MgCr4O8 in F-43m, no. 216, -0.5% biaxial strain in the (001) plane
functional: PET-OMat-S (machine-learned potential)
V/N: 11.5 Å³ per atom

HfTiTaN3 in P3m1, no. 156
functional: PET-OMat-S (machine-learned potential)
formation energy from the elements: -1.51 eV per atom

InVO3 in R3c, no. 161, -3.6% uniaxial strain along [0001]
functional: DFT-PBEsol
V/N: 10.8 Å³ per atom

TiMo in Cmmm
functional: PET-OMat-S (machine-learned potential)
V/N: 15.9 Å³ per atom

In6WO12 in R-3, no. 148, -1.5% biaxial strain in the (0001) plane
functional: DFT-PBEsol
lattice strain perpendicular to the (0001) planes: 1.403 %

Ba3Ru2O7 in I4/mmm, no. 139, +1% uniaxial strain along [001]
functional: DFT-PBEsol
V/N: 13.9 Å³ per atom

Li4TiO4 in Cmcm, +1% uniaxial strain along [001]
functional: DFT (LDA)
remark: doubtful
hole conductivity effective mass (directional harmonic mean): 1.984 m_e

Ti3VSi8 in Amm2, -1.6% biaxial strain in the (001) plane
functional: DFT-r2SCAN
V/N: 13.6 Å³ per atom

TaSi5C6 in P3m1
functional: PET-OMAD-S (machine-learned potential)
formation energy from the elements: -0.13 eV per atom

W3Mo5N8 in C2/m
functional: PET-OMAD-S (machine-learned potential)
bulk modulus K: 356 GPa

ZrTaAlC in P-6m2, no. 187
functional: DFT (LDA)
formation energy from the elements: -0.68 eV per atom

Ti2NbN3 in Immm, no. 71
functional: SevenNet-l3i5 (machine-learned potential)
remark: without LO-TO splitting
top zone-centre optical mode: 542 cm⁻¹

MoTe4Br, sheet, +1% uniaxial strain in its plane, at right angles to a shortest lattice vector
functional: DFT-PBEsol
ionization potential (IP): 4.97 eV

Sc3InS3Se3 in R3m, no. 160
functional: PET-OMAD-S+D3(BJ) (machine-learned potential)
elastic stiffness constant C44: 12.40 GPa
Hill-averaged Poisson ratio: 0.304

AlGaPN in Pm, no. 6
functional: DFT-PBEsol
bulk modulus K: 120 GPa

rock-salt SiC in Fm-3m, no. 225
functional: DFT-PBE
V/N: 8.4 Å³ per atom
experimental value: SiC (24-layer polytype, R3m): volume 10.37 Å³/atom (diffraction)

TiCo in P4/nmm
functional: rSCAN
electronic DOS in a window of about ±0.2 eV centered on the Fermi energy: 1.107 states/eV per atom
average Fermi velocity: 2.694 10⁵ m/s

Tl2Ba2CuO6 in I4/mmm, +4.5% uniaxial strain along [110], other dimensions held
functional: DFT-PBE
remark: doubtful
energy relative to the unstrained structure: 11.13 meV per atom

VFeCoGe in F-43m, no. 216, -1.5% uniaxial strain along [111]
functional: LAK
remark: doubtful
electronic DOS in a window of about ±0.2 eV centered on the Fermi energy: 0.315 states/eV per atom
average Fermi velocity: 2.237 10⁵ m/s
spin polarization near EF: 31.19 %
maximum local spin moment: 1.483 Bohr magnetons

HfZrN in Cmmm, -2% uniaxial strain along [010]
functional: DFT-r2SCAN
electronic DOS in a window of about ±0.2 eV centered on the Fermi energy: 0.408 states/eV per atom
energy relative to the unstrained structure: 6.200 meV per atom
uniaxial tensile stress (negative in compression): -6.455 GPa

Li2BiNbO6 in R-3
functional: SevenNet-l3i5 (machine-learned potential)
VRH shear modulus G: 64.58 GPa
aggregate Young's modulus Y (VRH): 164.4 GPa
elastic stiffness constant C11: 210.4 GPa
elastic stiffness constant C12: 67.62 GPa
elastic stiffness constant C13: 87.45 GPa
elastic stiffness constant C33: 181.4 GPa

K2NaAsCl6 in Fm-3m, no. 225, at 1 GPa
functional: DFT-r2SCAN
V/N: 26.3 Å³ per atom

alpha-Al2O3 in R-3c, -3.6% biaxial strain in the (0001) plane
functional: DFT-PBE
calculated bandgap energy: 6.44 eV
experimental value: unstrained Al2O3 (sapphire, R-3c): band gap 9.25 eV

Pb2ZrGeO6 in Amm2, -3.6% biaxial strain in the (100) plane
functional: DFT-r2SCAN
softest optical mode frequency at q = 0 (negative if unstable): 31.61 cm⁻¹
average high-frequency dielectric constant: 5.462
isotropically averaged refractive index n(λ → ∞): 2.337

NaLiCrO4 in Cmcm, no. 63
functional: DFT-HSE06
calculated bandgap energy: 3.96 eV

Rb6ScAlO6 in Cm, no. 8
functional: SevenNet-l3i5 (machine-learned potential)
V/N: 21.6 Å³ per atom

BiFeO3 in R3c, no. 161, no spin
functional: DFT-PBEsol
unit cell dimension a: 5.403 Å
lattice constant c: 12.83 Å
volumetric mass density: 9.606 g/cm³
mean nearest-neighbor separation: 2.003 Å
experimental value: BiFeO3 (R3c): density 8.39 g/cm³ (polycrystal, X-ray); BiFeO3 (rhombohedrally distorted perovskite, R3c): a = 5.58, c = 13.867 Å (bulk, hexagonal axes)

Ni2SiO4 spinel
functional: DFT-PBE
magnetic moment per atom: 0.57 μ_B/atom

HfZr2TiO8 in P-4m2
functional: DFT-r2SCAN
electron effective mass: 1.40 m_e

TaTi3Si2Ge2 in Pmmm, -4.5% biaxial strain in the (100) plane
functional: MACE-MPA-0 (machine-learned potential)
V/N: 15.2 Å³ per atom

Zr3Mn3Bi2 in R32, no. 155
functional: DFT-PBE
formation energy from the elements: 0.09 eV per atom

In2GaP3 in P3m1, +1.5% biaxial strain in the (0001) plane
functional: PET-OMat-S (machine-learned potential)
V/N: 25.1 Å³ per atom